DFT results

## gamma-TiCu, (110) plane strained biaxially by -1.2%
PBEsol results
volume: 14 Å³ per atom
experiment: unstrained TiCu (P4/nmm): volume 14.22 Å³/atom (diffraction)

## 3C-carborundum (F4̄3m, #216), (110) plane strained biaxially by +3%
LDA results
electron effective mass: 0.30 electron masses
experiment: unstrained SiC (zincblende, F-43m): electron mass 0.31 m_e

## TiHfCN (P3m1, #156)
PBEsol results
phonon-limited resistivity at 300 K: 33 μΩ cm

## CsCl-type TiRu
PBEsol results
density of states within about 0.2 eV of the Fermi level: 0.268 states/eV per atom
mean Fermi velocity: 6.644 10⁵ m/s
Drude plasma energy (mean over directions): 4.963 eV
resistivity times mean free path, ρλ (mean over directions): 14.56 10⁻¹⁶ Ω m²

## rock-salt lithium bromide (Fm3̄m, #225), at 10 GPa
PBEsol results
bulk modulus: 69 GPa
experiment: LiBr (Fm-3m) at ambient pressure: bulk modulus 23.8 GPa

## B₂PSb (P4̄m2, #115), at 4 GPa
PBEsol results
theoretical smallest direct gap: 0.637 eV

## SrHgO₂ (R3̄m, #166)
PET-OMAD-S (machine-learned potential) results
volume: 20 Å³ per atom
experiment: SrHgO2 (P3221): volume 20.14 Å³/atom (diffraction)

## NbRuRhAl (P4mm)
LDA (VWN) results
density of states within about 0.2 eV of the Fermi level: 0.658 states/eV per atom
mean Fermi velocity: 4.045 10⁵ m/s

## epsilon-dititanium nitride
GFN1-xTB (tight binding) results
volume: 12 Å³ per atom
experiment: volume 12.37 Å³/atom (diffraction)

## α′-Ag3In (Pm-3m), at 5 GPa
LDA results
volume: 16 Å³ per atom
experiment: Ag3In (Pm-3m) at ambient pressure: volume 17.79 Å³/atom (diffraction)

## zinc-blende AlP (F-43m)
GW (G0W0 from PBEsol) results
theoretical band gap: 2.3 eV
experiment: band gap 2.4 eV (300 K)

## AlB2-type ZrB2 (P6/mmm), at 7.5 GPa
PET-OMAD-S (machine-learned potential) results
remark: without LO-TO splitting
highest zone-center phonon: 775 cm⁻¹

## YAu (Pm3̄m, #221), same cell size and shape as LuAu
PBEsol results
mean distance to the nearest neighbour: 3.012 Å
mean distance from the Y site to its 8 nearest neighbours: 3.012 Å

## magnesium metagermanate (R3̄c, #167)
PBE results
remark: doubtful
hole mass (harmonic mean over directions): 1.148 m_e

## Co2HfSi2 (I4/mmm)
PET-OMAD-S (machine-learned potential) results
remark: without LO-TO splitting
highest zone-center phonon: 528 cm⁻¹

## zinc-blende gallium(III) arsenide (F4̄3m, #216), -1.2% [110] uniaxial strain
PBEsol results
shear modulus (Hill average): 43.21 GPa
Young's modulus (Hill average): 108.0 GPa
energy relative to the unstrained cell: 1.283 meV/atom
uniaxial stress, positive in tension: -1.406 GPa
Poisson's ratio (Hill average): 0.250
experiment: unstrained GaAs (F-43m): shear modulus 46.6 GPa, Young's modulus 116 GPa, Poisson's ratio 0.24